Calculated properties

With PET-OMat-S (machine-learned potential), we obtain for Ti5Pt3 (space group P-4m2) (remark: without LO-TO splitting) a highest-frequency Γ mode without LO–TO splitting of 339 cm⁻¹.
Calculations on ordered Ba0.5Ca0.5Eu2 (space group P4/mmm) with r2SCAN yield a bulk modulus B0 of 13 GPa.
Calculations on K2GaH5 (space group P4/mmm) with RPA@r2SCAN yield a formation energy per atom of -0.14 eV per atom.
Calculations on Sr2AuSi (space group Amm2) with PBEsol yield a density of states within about 0.2 eV of the Fermi energy of 0.561 states/eV per atom, a ⟨vF⟩ of 3.561 10⁵ m/s, a GH of 20.89 GPa, a Young's modulus (Voigt–Reuss–Hill average) of 53.99 GPa, a direction-averaged Drude plasma frequency of 2.849 eV and a direction-averaged resistivity scaling figure of merit (ρ0λ) of 26.74 10⁻¹⁶ Ω m².
Calculations on BaCa2Bi2 (space group P-3m1) with PBEsol yield a reciprocal of the direction-averaged inverse hole effective mass of 0.317 mₑ, a GH of 15.99 GPa, a Young's modulus (Voigt–Reuss–Hill average) of 40.61 GPa, a c11 of 51.12 GPa and a c12 of 23.17 GPa.
Calculations on Pd4SnBi (space group F-43m) (on the lattice of Ag4SnBi) with r2SCAN+SOC yield a density of states within about 0.2 eV of the Fermi energy of 0.985 states/eV per atom.
With PBEsol, we obtain for Ta2NiAu (space group P4mm) a product of resistivity and electron mean free path in the ab plane of 12.91 10⁻¹⁶ Ω m² and a c-axis resistivity–mean free path product of 24.85 10⁻¹⁶ Ω m².
With HSE03, we obtain for Hf3Ti6CN2 (space group C2/m) a volume per atom of 15.0 Å³ per atom.
Calculations on CsAgSnCl6 (space group P312) (+6.75% shear strain between [11-20] and [1-100]) with PBEsol yield a total energy per atom referenced to zero strain of 2.022 meV atom⁻¹ and a shearing stress of 0.288 GPa.
With rSCAN, we obtain for LaPtN (space group P42/mmc) a density of states within about 0.2 eV of the Fermi energy of 0.425 states/eV per atom.
Calculations on Ta2MoIr (space group P4/mmm) with r2SCAN yield a density of states within about 0.2 eV of the Fermi energy of 0.580 states/eV per atom and a ⟨vF⟩ of 4.946 10⁵ m/s.
Calculations on tellurium (space group P3121) with PBEsol yield a c44 of 45.58 GPa, a Hill-averaged Poisson ratio of 0.236, a vL (polycrystal) of 3.203 km/s, a transverse acoustic velocity vT in polycrystalline form of 1.883 km/s and an elastic Debye temperature θD of 195.7 K. When Te (P3121) is measured, the C44 is 31.2 GPa (trigonal, single crystal, constant electric field), the Poisson's ratio is 0.33 (hexagonal), the longitudinal speed of sound is 2610 m/s, the transverse speed of sound is 1.41 km/s (polycrystal, 98% dense, ultrasonic pulse-echo) and the Debye temperature is 153 K (low temperature limit).